Relaxed structures from a DFT study of Cd on Sc's site in Sc2O3 (Ia-3)

They can include metastable forms and reference structures, such as a clean host or a free molecule. Learned potentials proposed many of the starting structures, and made any amorphous part.

A periodic cell (CdO96Sc63, charge +1, atomic moments summing to 1.8 μB), relaxed in r2SCAN:
160
Lattice="-9.8336 -9.8336 0 -9.8336 0 -9.8336 0 -9.8336 -9.8336" pbc="T T T"
O -11.267 -11.157 -18.661
O -13.814 -13.358 -18.383
O -16.037 -15.686 -18.27
Sc -12.65 -14.752 -17.206
Sc -11.966 -9.829 -17.169
Sc -14.757 -12.295 -16.858
Sc -9.817 -7.355 -16.839
O -8.544 -8.896 -16.152
O -16.042 -13.812 -16.146
O -13.468 -10.774 -16.138
O -15.686 -18.27 -16.036
O -13.813 -16.145 -16.041
O -10.776 -11.234 -16.03
O -18.271 -16.037 -15.686
O -13.361 -13.463 -15.69
O -11.225 -8.542 -15.686
Sc -12.296 -16.857 -14.756
Sc -14.752 -14.751 -14.752
Sc -17.207 -12.649 -14.753
Sc -12.295 -11.949 -14.742
Sc -9.83 -9.84 -14.744
Sc -7.374 -7.727 -14.743
O -13.358 -18.382 -13.814
O -16.146 -16.041 -13.813
O -11.226 -13.461 -13.81
O -8.439 -11.125 -13.811
O -13.355 -8.542 -13.816
O -10.775 -16.137 -13.468
O -15.69 -13.36 -13.463
O -13.811 -11.227 -13.462
O -8.895 -8.443 -13.466
O -10.772 -6.309 -13.463
O -13.463 -15.69 -13.361
O -18.383 -13.814 -13.358
O -8.543 -13.816 -13.353
O -11.119 -10.773 -13.356
O -6.204 -8.895 -13.357
Sc -14.752 -17.206 -12.65
Sc -9.83 -12.293 -12.639
Sc -16.858 -14.756 -12.296
Sc -11.949 -14.74 -12.294
Sc -2.828 -9.851 -12.313
Sc -12.639 -9.831 -12.293
Sc -7.725 -9.835 -12.29
Sc -11.941 -4.924 -12.293
Sc -9.832 -17.17 -11.967
Sc -14.74 -12.295 -11.949
Sc -4.924 -12.293 -11.94
Sc -9.833 -7.378 -11.943
O -11.161 -18.66 -11.267
O -8.542 -15.689 -11.225
O -13.462 -13.811 -11.226
O -18.662 -11.269 -11.158
O -16.03 -10.777 -11.234
O -6.201 -10.772 -11.225
O -11.122 -8.892 -11.227
O -8.543 -5.856 -11.229
O -10.772 -13.354 -11.118
O -8.892 -11.227 -11.122
O -13.811 -8.439 -11.124
O -3.98 -8.441 -11.125
O -5.85 -6.312 -11.125
O -10.772 -3.514 -11.123
O -11.235 -16.03 -10.777
O -16.138 -13.469 -10.775
O -6.31 -13.463 -10.771
O -13.355 -11.119 -10.773
O -3.515 -11.123 -10.772
O -8.44 -8.546 -10.775
O -11.225 -6.202 -10.772
Sc -7.355 -16.841 -9.817
Sc -9.84 -14.745 -9.83
Sc -12.293 -12.639 -9.829
Sc -17.169 -11.967 -9.83
Sc -7.378 -11.942 -9.832
Sc -14.744 -9.83 -9.84
Sc -9.834 -9.834 -9.834
Sc -4.923 -9.837 -9.827
Sc -12.29 -7.725 -9.835
Sc -2.498 -7.7 -9.836
Sc -7.374 -7.028 -9.837
Sc -9.828 -4.923 -9.837
Sc -4.917 -4.916 -9.833
Sc -12.312 -2.827 -9.85
O -8.443 -13.466 -8.895
O -11.228 -11.121 -8.892
O -16.152 -8.544 -8.895
O -6.312 -8.548 -8.894
O -13.358 -6.205 -8.896
O -3.53 -6.198 -8.892
O -8.433 -3.638 -8.89
O -8.896 -16.153 -8.544
O -13.817 -13.355 -8.542
O -15.687 -11.226 -8.542
O -5.857 -11.228 -8.543
O -10.775 -8.44 -8.545
O -1.006 -8.399 -8.509
O -8.896 -6.312 -8.549
O -11.125 -13.811 -8.438
O -8.546 -10.775 -8.44
O -13.466 -8.894 -8.442
O -3.637 -8.89 -8.432
O -6.205 -5.856 -8.441
O -11.125 -3.978 -8.441
O -8.507 -1.007 -8.399
Sc -9.835 -12.29 -7.724
Sc -14.744 -7.373 -7.727
Sc -4.927 -7.372 -7.718
Sc -9.835 -2.498 -7.7
Sc -7.727 -14.743 -7.374
Sc -16.84 -9.817 -7.354
Sc -11.944 -9.832 -7.378
Sc -7.028 -9.836 -7.373
Sc -7.719 -4.927 -7.372
Sc -2.81 -4.911 -7.37
Sc -9.837 -7.374 -7.028
Sc -4.916 -2.461 -7.017
O -13.463 -10.772 -6.31
O -8.549 -8.894 -6.311
O -11.125 -5.851 -6.313
O -1.285 -5.853 -6.309
O -6.205 -3.977 -6.306
O -8.896 -13.358 -6.204
O -10.773 -11.224 -6.202
O -5.856 -8.44 -6.204
O -3.977 -6.307 -6.204
O -8.893 -3.53 -6.199
O -6.313 -11.124 -5.851
O -11.229 -8.543 -5.856
O -8.441 -6.206 -5.856
O -3.522 -3.626 -5.854
O -6.31 -1.285 -5.853
Sc -12.294 -11.94 -4.924
Sc -9.838 -9.828 -4.923
Sc -4.917 -9.833 -4.917
Sc -7.373 -7.718 -4.925
Sc -2.461 -7.018 -4.914
Sc -9.834 -4.917 -4.917
Sc -4.916 -4.916 -4.915
Sc -0.001 -4.917 -4.917
Sc -7.372 -2.81 -4.911
Sc -4.917 0 -4.917
O -8.443 -11.125 -3.981
O -6.307 -6.205 -3.977
O -1.397 -3.63 -3.981
O -8.891 -8.434 -3.636
O -5.854 -3.522 -3.626
O -3.982 -1.397 -3.631
O -11.123 -10.772 -3.515
O -6.199 -8.893 -3.529
O -3.626 -5.854 -3.521
Sc -9.85 -12.312 -2.827
Sc -4.911 -7.372 -2.809
Sc -7.701 -9.838 -2.498
Sc -7.018 -4.915 -2.461
O -3.631 -3.981 -1.397
O -5.854 -6.309 -1.284
O -8.401 -8.511 -1.006
Sc -4.917 -4.917 0
Cd 0 0 0

A periodic cell (CdO48Sc31, charge +1, net moment 2 μB), relaxed in HSE06:
80
Lattice="0 0 -9.8336 0 9.8336 0 9.8336 0 0" pbc="T T T"
Sc 2.476 2.83 -9.812
Sc 2.496 7.702 -9.828
O 3.524 1.296 -8.894
O 6.299 3.63 -8.898
O 1.391 6.2 -8.887
O 8.414 8.526 -8.845
O 8.842 1.417 -8.528
O 0.941 3.525 -8.54
O 8.536 5.863 -8.45
O 5.855 6.307 -8.55
O 3.969 8.448 -8.54
O 6.198 0.949 -8.445
O 3.626 3.977 -8.446
O 1.307 8.843 -8.418
Sc 4.919 2.464 -7.72
Sc 9.825 7.336 -7.706
Sc 2.829 0.024 -7.358
Sc 2.114 4.919 -7.372
Sc 7.019 4.919 -7.374
Sc 7.7 0.008 -7.339
Sc 0.023 2.478 -7.006
Sc 4.912 7.37 -7.023
O 1.295 0.942 -6.311
O 8.546 3.978 -6.309
O 3.624 5.86 -6.306
O 6.201 8.894 -6.305
O 3.976 1.39 -6.208
O 5.859 3.531 -6.21
O 0.937 6.301 -6.206
O 8.883 8.442 -6.203
O 8.448 1.295 -5.866
O 1.389 3.627 -5.858
O 6.302 6.208 -5.863
O 3.526 8.547 -5.858
Sc -0.001 -0.001 -4.918
Sc 4.916 0.001 -4.92
Sc 2.463 2.115 -4.916
Sc 7.369 2.811 -4.923
Sc -0.001 4.916 -4.918
Sc 4.915 4.916 -4.92
Sc 2.462 7.019 -4.917
Sc 7.367 7.72 -4.922
O 6.306 1.286 -3.98
O 3.53 3.625 -3.975
O 8.442 6.207 -3.982
O 1.385 8.536 -3.973
O 0.948 1.393 -3.636
O 8.893 3.531 -3.634
O 3.972 6.302 -3.626
O 5.853 8.443 -3.629
O 3.629 0.938 -3.534
O 6.208 3.973 -3.534
O 1.285 5.856 -3.529
O 8.536 8.891 -3.527
Sc 4.919 2.462 -2.817
Sc 9.808 7.355 -2.831
Sc 2.81 4.913 -2.465
Sc 7.72 4.915 -2.467
Sc 2.128 9.826 -2.5
Sc 7.003 9.809 -2.48
Sc 0.006 2.497 -2.133
Sc 4.913 7.369 -2.115
O 8.524 0.991 -1.421
O 1.294 3.97 -1.388
O 6.206 5.854 -1.393
O 3.631 8.884 -1.395
O 5.861 1.385 -1.298
O 3.978 3.526 -1.289
O 8.89 6.309 -1.298
O 0.99 8.415 -1.31
O 1.417 1.308 -0.993
O 8.44 3.632 -0.952
O 3.53 6.202 -0.942
O 6.308 8.538 -0.944
Cd 9.832 -0.001 -0.003
Sc 7.336 2.13 -0.01
Sc 4.915 4.918 -0.002
Sc 9.832 4.917 -0.003
Sc 7.354 7.004 -0.027
Sc 4.915 9.832 -0.003

A periodic cell (CdO48Sc31, charge -1), relaxed in HSE06 with forces of up to 0.10 eV/Å left:
80
Lattice="0 0 -9.8336 0 9.8336 0 9.8336 0 0" pbc="T T T"
Sc 7.376 7.024 -9.816
Sc 2.462 7.711 -9.823
O 3.509 1.287 -8.889
O 6.289 3.624 -8.901
O 1.387 6.175 -8.897
O 8.335 8.479 -8.776
O 8.772 1.496 -8.482
O 0.945 3.51 -8.55
O 5.851 6.29 -8.537
O 4.014 8.444 -8.542
O 6.173 0.938 -8.448
O 3.626 3.975 -8.449
O 8.538 5.819 -8.447
O 1.353 8.773 -8.34
Sc 4.906 2.448 -7.733
Sc 9.818 7.371 -7.714
Sc 7.71 0.014 -7.374
Sc 2.1 4.907 -7.387
Sc 7.018 4.903 -7.382
Sc 2.806 9.813 -7.378
Sc 9.81 2.459 -7.028
Sc 4.928 7.377 -7.021
O 1.285 0.947 -6.326
O 8.533 3.982 -6.292
O 3.626 5.852 -6.312
O 6.207 8.897 -6.294
O 3.974 1.387 -6.208
O 5.852 3.523 -6.208
O 0.934 6.29 -6.211
O 8.893 8.445 -6.177
O 1.386 3.627 -5.86
O 6.309 6.206 -5.856
O 3.543 8.535 -5.855
O 8.444 1.293 -5.821
Sc 0 -0.001 -4.918
Sc 4.917 0 -4.92
Sc 2.447 2.102 -4.928
Sc 7.378 2.813 -4.906
Sc 4.917 4.917 -4.92
Sc 9.832 4.917 -4.919
Sc 2.454 7.019 -4.933
Sc 7.383 7.732 -4.909
O 6.289 1.298 -3.984
O 3.524 3.627 -3.982
O 8.445 6.205 -3.979
O 1.389 8.54 -4.017
O 0.937 1.389 -3.661
O 8.897 3.542 -3.628
O 3.978 6.308 -3.63
O 5.856 8.446 -3.63
O 3.625 0.935 -3.545
O 6.205 3.98 -3.526
O 1.298 5.852 -3.546
O 8.546 8.887 -3.512
Sc 4.904 2.454 -2.816
Sc 0.019 7.375 -2.811
Sc 7.025 0.02 -2.46
Sc 2.811 4.928 -2.457
Sc 7.73 4.927 -2.452
Sc 2.12 9.821 -2.466
Sc 0.012 2.462 -2.125
Sc 4.927 7.384 -2.105
O 8.479 1.06 -1.499
O 1.291 4.015 -1.391
O 6.204 5.857 -1.39
O 1.061 8.336 -1.357
O 3.656 8.894 -1.392
O 5.817 1.389 -1.295
O 3.981 3.544 -1.302
O 8.887 6.323 -1.29
O 1.495 1.353 -1.063
O 8.443 3.658 -0.942
O 3.542 6.207 -0.938
O 6.322 8.547 -0.949
Cd 0 0.001 -0.001
Sc 4.915 -0.001 -0.003
Sc 7.371 2.122 -0.016
Sc 2.456 2.808 -0.024
Sc 4.917 4.917 -0.002
Sc 9.831 4.916 -0.002

A periodic cell (CdO48Sc31, net moment 1 μB), relaxed in HSE06:
80
Lattice="0 0 -9.8336 0 9.8336 0 9.8336 0 0" pbc="T T T"
Sc 2.47 2.818 -9.822
Sc 2.488 7.706 -9.8
O 3.515 1.285 -8.895
O 6.298 3.623 -8.903
O 1.4 6.166 -8.897
O 8.411 8.518 -8.837
O 6.197 0.94 -8.451
O 8.822 1.435 -8.522
O 0.942 3.509 -8.542
O 8.541 5.857 -8.451
O 5.86 6.297 -8.548
O 4.018 8.44 -8.542
O 3.627 3.969 -8.448
O 1.369 8.765 -8.335
Sc 4.916 2.449 -7.729
Sc 0.028 7.354 -7.705
Sc 7.712 0.014 -7.355
Sc 2.11 4.904 -7.376
Sc 7.022 4.911 -7.384
Sc 2.818 9.813 -7.37
Sc 0.008 2.461 -7.014
Sc 4.926 7.368 -7.019
O 1.291 0.94 -6.314
O 8.544 3.975 -6.31
O 3.628 5.848 -6.31
O 6.211 8.894 -6.305
O 3.981 1.386 -6.207
O 5.858 3.526 -6.214
O 0.945 6.287 -6.203
O 8.89 8.44 -6.201
O 1.388 3.619 -5.858
O 6.31 6.203 -5.861
O 3.542 8.529 -5.85
O 8.445 1.292 -5.85
Sc 2.459 2.099 -4.923
Sc 7.37 2.813 -4.919
Sc 0.001 4.912 -4.92
Sc 4.917 4.913 -4.921
Sc 2.466 7.011 -4.922
Sc 7.376 7.727 -4.917
Sc 0 9.829 -4.921
Sc 4.918 9.829 -4.921
O 6.292 1.295 -3.991
O 3.526 3.622 -3.98
O 8.447 6.205 -3.984
O 1.39 8.532 -3.992
O 0.944 1.384 -3.641
O 8.889 3.538 -3.638
O 3.976 6.298 -3.626
O 5.854 8.438 -3.634
O 3.624 0.93 -3.537
O 6.206 3.976 -3.531
O 1.291 5.85 -3.531
O 8.544 8.885 -3.527
Sc 4.908 2.455 -2.821
Sc 9.827 7.364 -2.826
Sc 7.016 0.011 -2.472
Sc 2.811 4.912 -2.457
Sc 7.724 4.921 -2.465
Sc 2.123 9.811 -2.486
Sc 9.806 2.47 -2.137
Sc 4.919 7.376 -2.112
O 8.466 1.059 -1.507
O 1.293 3.967 -1.389
O 6.208 5.856 -1.393
O 3.637 8.884 -1.391
O 5.817 1.384 -1.298
O 3.975 3.528 -1.293
O 8.893 6.314 -1.299
O 1.014 8.39 -1.319
O 1.423 1.306 -1.004
O 8.435 3.658 -0.945
O 3.537 6.2 -0.938
O 6.32 8.54 -0.946
Sc 7.348 2.119 -0.041
Sc 0 4.912 -0.003
Sc 4.918 4.912 -0.003
Sc 7.365 7.006 -0.02
Cd 0.001 9.829 -0.004
Sc 4.917 9.829 -0.004

A periodic cell (CdO48Sc31, charge +1, net moment 2 μB), relaxed in DD-RSH-CAM:
80
Lattice="0 0 -9.8336 0 9.8336 0 9.8336 0 0" pbc="T T T"
Sc 2.479 2.834 -9.809
Sc 2.499 7.699 -9.826
O 3.53 1.3 -8.891
O 6.294 3.627 -8.898
O 1.385 6.203 -8.883
O 8.409 8.522 -8.836
O 6.202 0.952 -8.45
O 8.833 1.422 -8.524
O 0.944 3.53 -8.536
O 8.532 5.864 -8.457
O 5.856 6.301 -8.548
O 3.966 8.454 -8.537
O 3.624 3.977 -8.449
O 1.31 8.834 -8.414
Sc 4.92 2.466 -7.719
Sc 9.819 7.333 -7.703
Sc 2.833 0.027 -7.356
Sc 2.115 4.92 -7.37
Sc 7.02 4.918 -7.374
Sc 7.698 0.011 -7.336
Sc 0.026 2.481 -7.002
Sc 4.913 7.371 -7.025
O 1.299 0.945 -6.306
O 8.544 3.976 -6.302
O 3.622 5.864 -6.3
O 6.204 8.894 -6.299
O 3.976 1.386 -6.211
O 5.863 3.536 -6.213
O 0.937 6.296 -6.209
O 8.88 8.447 -6.206
O 8.454 1.299 -5.868
O 1.386 3.625 -5.858
O 6.296 6.211 -5.866
O 3.532 8.545 -5.86
Sc 4.916 0 -4.919
Sc 9.832 -0.001 -4.918
Sc 2.465 2.116 -4.915
Sc 7.37 2.81 -4.922
Sc -0.001 4.917 -4.918
Sc 4.915 4.917 -4.92
Sc 2.461 7.021 -4.918
Sc 7.366 7.719 -4.923
O 6.3 1.288 -3.978
O 3.535 3.622 -3.972
O 8.446 6.209 -3.981
O 1.378 8.533 -3.972
O 0.951 1.386 -3.632
O 8.893 3.537 -3.631
O 3.969 6.297 -3.624
O 5.854 8.447 -3.627
O 3.626 0.938 -3.54
O 6.21 3.97 -3.539
O 1.287 5.858 -3.536
O 8.533 8.888 -3.533
Sc 4.918 2.461 -2.815
Sc 9.806 7.353 -2.835
Sc 2.809 4.914 -2.464
Sc 7.718 4.913 -2.468
Sc 2.131 9.82 -2.503
Sc 7 9.807 -2.482
Sc 0.009 2.5 -2.136
Sc 4.912 7.368 -2.117
O 8.521 1 -1.425
O 1.298 3.967 -1.381
O 6.208 5.855 -1.389
O 3.629 8.881 -1.389
O 5.863 1.379 -1.302
O 3.975 3.533 -1.29
O 8.887 6.304 -1.302
O 0.999 8.41 -1.314
O 1.421 1.311 -1.002
O 8.446 3.63 -0.955
O 3.536 6.205 -0.942
O 6.303 8.534 -0.948
Sc 7.333 2.133 -0.015
Sc 4.916 4.918 -0.002
Sc 9.832 4.917 -0.003
Sc 7.352 7.001 -0.029
Sc 4.915 9.832 -0.003
Cd 9.831 9.832 -0.004

A periodic cell (CdO48Sc31, charge -1), relaxed in DD-RSH-CAM with forces of up to 0.15 eV/Å left:
80
Lattice="0 0 -9.8336 0 9.8336 0 9.8336 0 0" pbc="T T T"
Sc 7.376 7.026 -9.815
Sc 2.459 7.71 -9.825
O 3.514 1.29 -8.887
O 6.284 3.622 -8.899
O 1.382 6.176 -8.895
O 8.34 8.475 -8.773
O 6.175 0.94 -8.453
O 8.769 1.49 -8.478
O 0.948 3.515 -8.547
O 3.623 3.972 -8.455
O 8.537 5.822 -8.451
O 5.853 6.285 -8.534
O 4.011 8.449 -8.541
O 1.357 8.77 -8.345
Sc 4.907 2.448 -7.732
Sc 9.82 7.374 -7.713
Sc 7.709 0.012 -7.377
Sc 2.101 4.907 -7.387
Sc 7.02 4.903 -7.382
Sc 2.804 9.812 -7.378
Sc 9.809 2.459 -7.03
Sc 4.928 7.378 -7.024
O 1.287 0.95 -6.32
O 8.53 3.98 -6.286
O 3.623 5.855 -6.306
O 6.209 8.895 -6.288
O 3.971 1.382 -6.211
O 5.855 3.529 -6.211
O 0.936 6.285 -6.213
O 8.892 8.45 -6.179
O 1.38 3.624 -5.863
O 6.304 6.209 -5.859
O 3.549 8.532 -5.857
O 8.449 1.294 -5.823
Sc 0 -0.001 -4.918
Sc 4.917 0 -4.92
Sc 2.447 2.102 -4.928
Sc 7.378 2.811 -4.906
Sc 4.917 4.917 -4.92
Sc 9.832 4.917 -4.919
Sc 2.453 7.022 -4.933
Sc 7.384 7.731 -4.909
O 6.284 1.301 -3.982
O 3.53 3.625 -3.98
O 8.45 6.208 -3.976
O 1.385 8.538 -4.013
O 0.939 1.384 -3.66
O 3.623 0.938 -3.551
O 8.895 3.548 -3.625
O 1.301 5.855 -3.552
O 3.975 6.303 -3.627
O 5.859 8.452 -3.627
O 6.207 3.977 -3.532
O 8.543 8.884 -3.518
Sc 4.904 2.453 -2.814
Sc 0.02 7.375 -2.809
Sc 7.027 0.021 -2.46
Sc 2.809 4.928 -2.457
Sc 7.73 4.927 -2.451
Sc 2.121 9.823 -2.463
Sc 0.01 2.459 -2.126
Sc 4.926 7.384 -2.106
O 8.474 1.063 -1.494
O 1.292 4.012 -1.387
O 6.207 5.86 -1.385
O 1.064 8.341 -1.362
O 3.655 8.892 -1.387
O 5.82 1.384 -1.296
O 3.978 3.55 -1.304
O 8.884 6.317 -1.292
O 1.49 1.357 -1.065
O 6.316 8.544 -0.952
O 8.448 3.657 -0.944
O 3.547 6.209 -0.941
Cd 0 0 -0.002
Sc 4.915 -0.001 -0.003
Sc 7.374 2.123 -0.014
Sc 2.456 2.806 -0.025
Sc 4.917 4.917 -0.001
Sc 9.831 4.916 -0.002

A periodic cell (CdO48Sc31, net moment 1 μB), relaxed in DD-RSH-CAM with forces of up to 0.14 eV/Å left:
80
Lattice="0 0 -9.8336 0 9.8336 0 9.8336 0 0" pbc="T T T"
Sc 2.473 2.823 -9.819
Sc 2.484 7.705 -9.803
O 3.519 1.289 -8.893
O 6.292 3.62 -8.901
O 1.394 6.168 -8.893
O 8.404 8.513 -8.825
O 6.197 0.943 -8.456
O 8.816 1.432 -8.515
O 0.945 3.515 -8.539
O 3.624 3.967 -8.453
O 8.538 5.863 -8.457
O 5.862 6.291 -8.547
O 4.014 8.445 -8.54
O 1.369 8.761 -8.338
Sc 4.916 2.449 -7.728
Sc 0.032 7.354 -7.7
Sc 2.112 4.904 -7.375
Sc 7.024 4.911 -7.384
Sc 2.815 9.813 -7.369
Sc 7.708 0.024 -7.35
Sc 0.007 2.461 -7.015
Sc 4.926 7.37 -7.022
O 1.293 0.943 -6.307
O 8.541 3.973 -6.303
O 3.626 5.851 -6.305
O 6.213 8.894 -6.299
O 3.978 1.38 -6.21
O 5.861 3.531 -6.217
O 0.947 6.281 -6.205
O 8.887 8.448 -6.206
O 1.382 3.616 -5.86
O 6.305 6.206 -5.864
O 3.548 8.527 -5.853
O 8.451 1.297 -5.847
Sc 2.459 2.1 -4.922
Sc 7.369 2.812 -4.918
Sc 0.001 4.911 -4.92
Sc 4.917 4.913 -4.921
Sc 2.466 7.012 -4.923
Sc 7.376 7.726 -4.918
Sc 0.001 9.829 -4.921
Sc 4.917 9.829 -4.921
O 6.286 1.298 -3.988
O 3.532 3.619 -3.977
O 8.453 6.208 -3.982
O 1.384 8.528 -3.994
O 0.947 1.376 -3.637
O 8.887 3.543 -3.635
O 3.974 6.292 -3.623
O 5.857 8.444 -3.631
O 3.621 0.93 -3.543
O 6.207 3.973 -3.537
O 1.294 5.852 -3.538
O 8.541 8.881 -3.534
Sc 4.907 2.454 -2.818
Sc 9.828 7.364 -2.825
Sc 7.019 0.011 -2.472
Sc 2.809 4.912 -2.457
Sc 7.722 4.921 -2.467
Sc 2.125 9.802 -2.49
Sc 9.805 2.469 -2.14
Sc 4.918 7.376 -2.113
O 8.465 1.063 -1.503
O 1.295 3.963 -1.382
O 6.21 5.856 -1.389
O 3.637 8.881 -1.386
O 5.822 1.378 -1.3
O 3.973 3.535 -1.294
O 8.889 6.308 -1.302
O 1.019 8.39 -1.326
O 1.431 1.312 -1.016
O 8.441 3.656 -0.948
O 3.543 6.202 -0.94
O 6.316 8.536 -0.947
Sc 7.351 2.119 -0.039
Sc 0 4.913 -0.003
Sc 4.918 4.912 -0.003
Sc 7.361 7 -0.025
Cd 0.002 9.829 -0.005
Sc 4.916 9.829 -0.004
